First-principles data

With optB88-vdW, we obtain for BCGa2Nb4 in #162 an average DOS within approximately ±0.4 eV of the Fermi level of 0.380 states/eV per atom. Calculations on CaCu2O3 in Pmmn with LDA yield an average DOS within approximately ±0.4 eV of the Fermi level of 0.277 states/eV per atom. Calculations on TiFeCoGa in F-43m with r2SCAN yield an average DOS within approximately ±0.4 eV of the Fermi level of 0.273 states/eV per atom. With r2SCAN, we obtain for the (100) surface of FeRh2Pt in I-4m2 (3.8 Å film) a work function φ of 4.82 eV. Calculations on Cs2MgZnAg2S4 in C222 with PBEsol (remark: doubtful) yield a hole effective mass (harmonic mean over directions) of 0.704 m_e. With r2SCAN+rVV10, we obtain for Sr substituting for K (SrK) in CoK2S2 in #72 (1 out of 12) (remark: not the ground state) a total spin magnetic moment of the cell of 17 Bohr magnetons and a highest spin magnetic moment among all atomic sites of 2.443 Bohr magnetons. With MS1, we obtain for Co2Ga2IrMn2Ni in #115 a magnetic moment per atom of 1.15 μB per atom. With PBEsol, we obtain for Pb substituting for Bi (PbBi) in Laves phase Bi2Rb (1 out of 16) (remark: doubtful: the k-mesh, or the interpolation on it, may be too coarse) a ΔE_sub of 0.47 eV. Calculations on Cu5Rh in #12 with r2SCAN yield a length of lattice vector a of 7.987 Å, a cell parameter along the b axis of 3.659 Å, a unit-cell parameter c of 5.116 Å, a density ρ of 9.765 g/cm^3, an avg. NN distance r_NN of 2.525 Å and a conventional unit cell angle β of 106.9 deg. Experimentally, undoped Lu2SiO5 (C2/c) has an optical gap of 6.6 eV (8 K). With vdW-DF-cx, we obtain for Hf substituting for Lu (HfLu) (site 2 of 2) in X1-LSO (1 out of 8) a computed largest energy gap near the Fermi level of 4.222 eV and a computed E_LUMO − E_HOMO of 0.170 eV. With HSE06, we obtain for Pt6Ga8Si in R-3 a computed VBM–CBM gap of 0.00 eV. With BEEF-vdW, we obtain for CrF6Ge2 in #2 a highest spin magnetic moment among all atomic sites of 3.736 Bohr magnetons. With PBEsol, we obtain for the (001) facet of B3FeMn in #63 (film thickness 7.4 Å) an average DOS within approximately ±0.2 eV of the Fermi level of 0.480 states/eV per atom, a spin polarization near E_F of -22.37 % and a highest spin magnetic moment among all atomic sites of 2.292 Bohr magnetons. Calculations on a neutral Ni monovacancy (VNi) in F6HgNi in #148 (32-site supercell) with r2SCAN+rVV10 yield a computed largest energy gap near the Fermi level of 0.472 eV and a computed E_LUMO − E_HOMO of 0.000 eV. With r2SCAN, we obtain for Hg substituting for Zn in Sr4Zn2AlSi5 in P-6m2 (1 in 6) (remark: doubtful: the cells may differ in a second way, such as a distortion that only some of them made, so their differences needn't come from the stated change) a ΔE_sub of 0.16 eV. With PBEsol, we obtain for the (11-20) surface of KLi2AsBr6 in R-3 (10.0 Å film) an electron affinity (EA) of 4.13 eV. With HSE06, we obtain for the (100) facet of Ag2Br2Cl3Cs3 in #139 (film thickness 5.1 Å) a computed VBM–CBM gap of 4.08 eV. With HSE06, we obtain for a neutral H monovacancy (VH) (site 2 of 2) in CsF4H4MnO2 in #15 (24-site supercell) a computed E_LUMO − E_HOMO of 3.352 eV, a total spin magnetic moment of the cell of 7 Bohr magnetons and a highest spin magnetic moment among all atomic sites of 3.761 Bohr magnetons. Calculations on P substituting for S in Mg3S2Se in Immm (1 in 18) with r2SCAN (remark: doubtful) yield a computed largest energy gap near the Fermi level of 2.236 eV. With LDA, we obtain for Au3Pt4 in #166 (remark: doubtful: it includes the strain energy of another functional's geometry) a ΔE_f of 0.06 eV atom⁻¹. With r2SCAN, we obtain for the (001) surface of Rh3Ni2CuAl6 in C2/m (12.4 Å film) a work function φ of 4.85 eV. With SevenNet-0 (machine-learned potential), we obtain for IrSi2Ti2 in #127 (remark: without LO-TO splitting) a top zone-centre optical mode of 408 cm-1. Calculations on Li substituting for Pt (LiPt) in sudovikovite (platinum diselenide) (1 out of 9) with LDA yield an average DOS within approximately ±0.4 eV of the Fermi level of 0.313 states/eV per atom. Calculations on the (100) facet of Cu2GaNi3 in #65 (film thickness 7.3 Å) with LDA (remark: doubtful: it includes the strain energy of another functional's geometry) yield a surface energy per unit area of 2.55 J/m^2.